When SrCaCoN2 [C2/m] is calculated with r2SCAN, the volume per atom is 17.1 Å³/atom.
When Na14LaTcSi4O20 [I-4] is calculated with r2SCAN, the volume per atom is 13.0 Å³/atom.
We ran r2SCAN on FeNi2Zn [Fm-3m] and found that its volume per atom is 11.5 Å³/atom.
When LaMg3InAs4 [P63mc] is calculated with r²SCAN+rVV10, the volume per atom is 25.9 Å³/atom.
We ran r²SCAN+rVV10 on RhO(CO2)2 [P63/mmc] and found that its volume per atom is 16.2 Å³/atom.
We ran r2SCAN on Ba3IrO5 [C2/m] and found that its volume per atom is 17.8 Å³/atom.
When C3N4 [P63/mmc] (NM calculation) is calculated with r²SCAN+rVV10, the volume per atom is 9.8 Å³/atom.
When BaCu4O5 [C2/m] is calculated with r2SCAN, the volume per atom is 12.9 Å³/atom.
We ran r²SCAN+U on Ni3MoO6 [C2/m] and found that its volume per atom is 11.1 Å³/atom.
When GeNb2O7 [Cm] is calculated with r²SCAN+rVV10, the volume per atom is 12.9 Å³/atom.
When Pd6Cu2Au [P42/mnm] is calculated with r2SCAN, the volume per atom is 14.5 Å³/atom.
When Sc2Zr3O4N2I4 [P-3m1] is calculated with r²SCAN+rVV10, the volume per atom is 18.7 Å³/atom.
When In8C [P-3m1] is calculated with r2SCAN, the volume per atom is 24.6 Å³/atom.
When InBi [F-43m] is calculated with r²SCAN+rVV10, the volume per atom is 37.8 Å³/atom. When InBi (P4/nmm) is measured, the volume is 29.88 Å³/atom (diffraction).
When NaLiTi2H2F12 [C2/c] is calculated with r2SCAN, the volume per atom is 13.4 Å³/atom.
When Er2LuC2 [P-3m1] is calculated with r2SCAN, the volume per atom is 19.1 Å³/atom.
When Cu2Se3 [R-3m] is calculated with r²SCAN+rVV10, the volume per atom is 20.0 Å³/atom.
We ran r²SCAN+rVV10 on Ba2ZnTeO6 [Fm-3m] and found that its volume per atom is 13.4 Å³/atom.
We ran r²SCAN+rVV10 on MgAg4Bi2 [P42/mnm] and found that its volume per atom is 22.4 Å³/atom.
We ran r2SCAN on Ca2GaSnN3 [P4/nmm] and found that its volume per atom is 15.5 Å³/atom.
We ran r2SCAN on FeBeSi2 [I-4m2] and found that its volume per atom is 11.5 Å³/atom.
When Co3MoN4 [R3m] is calculated with r2SCAN, the volume per atom is 9.3 Å³/atom.
When LaCo2AlO5 [P21/c] is calculated with r²SCAN+U, the volume per atom is 11.7 Å³/atom.
When TiGe2N4 [Pnma] is calculated with r2SCAN, the volume per atom is 12.2 Å³/atom.